Computed values

According to PET-OMat-S (machine-learned potential), PbCdSnTe3 (space group Cm) (+3% uniaxial strain along [100]) has an energy relative to the unstrained cell of 1.496 meV/atom and a uniaxial stress, positive in tension of 0.508 GPa. According to PET-MAD-S 1.6+D3(BJ) (machine-learned potential), ordered W0.75Mo0.25S2 (space group Imm2) (-3% uniaxial strain along [100]) has a volume of 17.6 Å³ per atom. According to GGA-PBEsol, Ta2WC3 (space group C2/m) (-1.2% uniaxial strain along [010]) has a volume of 10.6 Å³ per atom. At the PET-OMAD-S+D3(BJ) (machine-learned potential) level, Ge1 Hf1 O8 Si2 (space group Pm) shows a bulk modulus of 261 GPa. According to GGA-PBEsol, Au2 La1 Mn1 (space group P4/mmm) (+2% biaxial strain in the (001) plane, other dimensions held) has a density of states within about 0.2 eV of the Fermi level of 0.703 states/eV per atom, a mean Fermi velocity of 4.188 10⁵ m/s, a spin polarisation near the Fermi level of -28.31 %, a largest spin moment on one atom of 3.984 μB and a mean in-plane stress, positive in tension of 3.421 GPa. At the GGA-PBE level, wurtzite aluminium nitride (+1% uniaxial strain along [0001], other dimensions held) shows a calculated smallest direct gap of 4.147 eV. When unstrained AlN (adamantine, P63mc) is measured, the band gap is 6.2 eV (300 K). According to HSE06 hybrid DFT, an ultrathin sheet of cobalt dichloride (+1.2% biaxial strain in its plane) has a largest spin moment on one atom of 2.688 μB. At the GGA-PBEsol level, chalcopyrite magnesium silicon arsenide (remark: without LO-TO splitting) shows a highest zone-center phonon frequency of 389 cm⁻¹. According to r2SCAN meta-GGA, calcite-type GaBO3 (space group R-3c) (+1.2% biaxial strain in the (0001) plane) has a calculated band gap of 4.75 eV. At the r2SCAN meta-GGA level, O5 Ta1 V1 (space group Pmm2) (+4.5% shear strain between [010] and [001]) shows a hole mass (harmonic mean over directions) of 2.491 m_e, an energy relative to the unstrained cell of 4.997 meV/atom and a shear stress of 2.733 GPa. At the DFT-LDA level, Mo1 S2 Se2 Ta1 (space group P3m1) (at 1.5 GPa) shows a density of states at the Fermi level of 0.495 states/eV per atom. At the SevenNet-0+D3(BJ) (machine-learned potential) level, Al1 Cu2 O4 Sc1 (space group C2/m) shows a volume of 11.4 Å³ per atom. At the r2SCAN meta-GGA level, Ge3 La1 Rh1 (space group I4mm) (-1% biaxial strain in the (001) plane) shows a lattice constant a of 4.392 Å, a lattice constant c of 10.16 Å, a density of 7.785 g/cm³, a mean distance to the nearest neighbour of 2.580 Å, a shortest distance from Ge to its first shell of neighbours of 2.410 Å and a longest distance from Ge to its first shell of neighbours of 2.726 Å. As measured, unstrained Ge3 La1 Rh1 (body-centred tetragonal, non-centrosymmetric, I4mm) has a = 4.419, c = 10.049 Å (300 K, powder XRD). According to HSE06@PBE, Hf1 O6 Pb2 Sn1 (space group Fm-3m) (at 4.5 GPa) has a calculated band gap of 3.73 eV. According to GGA-PBE, S5 Te1 Zn6 (space group P3m1) has a formation energy of -0.77 eV per atom. At the GGA-PBEsol level, C4 Si3 Ti1 (space group P3m1) (+0.8% biaxial strain in the (0001) plane) shows a lattice constant a of 3.147 Å, a lattice constant c of 20.67 Å, a density of 3.376 g/cm³, a mean distance to the nearest neighbour of 1.913 Å, a shortest distance from Ti to its first shell of neighbours of 1.966 Å and a longest distance from Ti to its first shell of neighbours of 2.069 Å.